DFT results

We ran PBE+U on La3GdO4Cl4 (Pmm2, #25) and found that its length of lattice vector a is 4.092 angstrom, its b is 8.184 angstrom and its unit-cell parameter c is 6.942 angstrom. When AlB2-type magnesium diboride is calculated with DFT-PBEsol, the length of lattice vector a is 3.062 angstrom, the unit-cell parameter c is 3.502 angstrom, the volumetric mass density is 2.681 g/cm^3 and the average distance from each atom to its closest neighbor is 2.008 angstrom. Measurements on MgB2 (P6/mmm) find a = 3.086, c = 3.528 Å (powder XRD) and a density of 2.63 g/cm³ (hexagonal, theoretical density). We ran DFT-PBEsol on HgZnSSe (P3m1, #156) (ε_biax = +1% in the (11-20) plane) and found that its length of lattice vector a is 4.043 angstrom, its unit-cell parameter c is 6.853 angstrom, its volumetric mass density is 6.520 g/cm^3, its average distance from each atom to its closest neighbor is 2.446 angstrom, its minimum distance from S to its nearest neighbors is 2.410 angstrom and its distance from sulfur to the furthest atom in its first coordination sphere is 2.515 angstrom. When TiNbGe2 (Cmmm, #65) (ε_biax = -0.5% in the (001) plane) is calculated with DFT-r2SCAN, the length of lattice vector a is 3.629 angstrom, the b is 4.721 angstrom, the unit-cell parameter c is 7.619 angstrom, the volumetric mass density is 7.277 g/cm^3, the average distance from each atom to its closest neighbor is 2.612 angstrom and the minimum distance from Ge to its nearest neighbors is 2.594 angstrom. When Cd2HfTiO6 (R3) (+2% biaxial strain in the (0001) plane) is calculated with DFT-PBEsol, the length of lattice vector a is 5.546 angstrom, the unit-cell parameter c is 13.63 angstrom, the volumetric mass density is 7.506 g/cm^3, the average distance from each atom to its closest neighbor is 2.038 angstrom, the minimum distance from Cd to its nearest neighbors is 2.230 angstrom and the distance from cadmium to the furthest atom in its first coordination sphere is 2.503 angstrom. When Tl2Ga2Se3Te (P3m1, #156) (under uniaxial strain of +1.2% in the [11-20] direction) is calculated with PBE+D3(BJ), the length of lattice vector a is 4.022 angstrom, the unit-cell parameter c is 16.29 angstrom, the volumetric mass density is 6.587 g/cm^3, the average distance from each atom to its closest neighbor is 2.643 angstrom, the minimum distance from Tl to its nearest neighbors is 2.713 angstrom and the distance from thallium to the furthest atom in its first coordination sphere is 2.867 angstrom. We ran PBE+D3(BJ) on Mo2SSe2Te (P-3m1, #164) and found that its length of lattice vector a is 3.296 angstrom, its unit-cell parameter c is 25.64 angstrom, its volumetric mass density is 7.011 g/cm^3 and its average distance from each atom to its closest neighbor is 2.522 angstrom. We ran PBE+D3(BJ) on ZrMoS4 (P-6m2, #187) and found that its length of lattice vector a is 3.337 angstrom, its unit-cell parameter c is 12.03 angstrom, its volumetric mass density is 4.513 g/cm^3, its average distance from each atom to its closest neighbor is 2.485 angstrom, its minimum distance from Zr to its nearest neighbors is 2.524 angstrom and its distance from zirconium to the furthest atom in its first coordination sphere is 2.524 angstrom. When Ga2PSb (R3m) (at 2 GPa) is calculated with DFT-PBEsol, the length of lattice vector a is 4.041 angstrom, the unit-cell parameter c is 19.92 angstrom, the volumetric mass density is 5.166 g/cm^3, the average distance from each atom to its closest neighbor is 2.408 angstrom and the average nearest-neighbor distance at the 4-coordinate Ga site is 2.484 angstrom. When CuPt-ordered InGaP2 (R3m, #160) (under uniaxial strain of +1% in the [0001] direction) is calculated with DFT-PBEsol, the length of lattice vector a is 3.990 angstrom, the unit-cell parameter c is 19.87 angstrom, the volumetric mass density is 4.482 g/cm^3, the average distance from each atom to its closest neighbor is 2.409 angstrom, the minimum distance from Ga to its nearest neighbors is 2.359 angstrom and the distance from gallium to the furthest atom in its first coordination sphere is 2.421 angstrom. We ran DFT-PBE on CsB2C6 (Amm2, #38) and found that its length of lattice vector a is 6.100 angstrom, its b is 5.100 angstrom, its unit-cell parameter c is 9.052 angstrom, its volumetric mass density is 2.673 g/cm^3, its average distance from each atom to its closest neighbor is 1.661 angstrom and its minimum distance from C to its nearest neighbors is 1.420 angstrom. We ran DFT-PBEsol on CrGe2S3 (Immm) (+1.2% uniaxial strain along [001]) and found that its length of lattice vector a is 3.647 angstrom, its b is 5.225 angstrom, its unit-cell parameter c is 11.20 angstrom, its volumetric mass density is 4.566 g/cm^3, its average distance from each atom to its closest neighbor is 2.548 angstrom and its minimum distance from Ge to its nearest neighbors is 2.607 angstrom.